In the lab, AlSb (phase not stated) shows a smallest direct gap of 2.3 eV (298 K, at zone centre).
Task: estimate the HSE06 result for AlSb (P42/mnm).
Answer: calculated lowest direct bandgap 1.581 eV

Q: What does HSE06 give for Sn2Pb3S2Te3 (Cm)?
A: The calculated lowest direct bandgap is 0.515 eV.

Task: estimate the WC result for Ba5Se4Te (I4/m) (on the lattice of Sr5Se4Te).
Answer: calculated lowest direct bandgap 1.372 eV

Experimentally, Ga2Te5 (I4/m) has a smallest direct gap of 1.36 eV (film, optical absorption corrected for scattering).
Task: estimate the DD-RSH-CAM result for Ga₂Te₅ (Cmc2₁).
Answer: calculated lowest direct bandgap 1.285 eV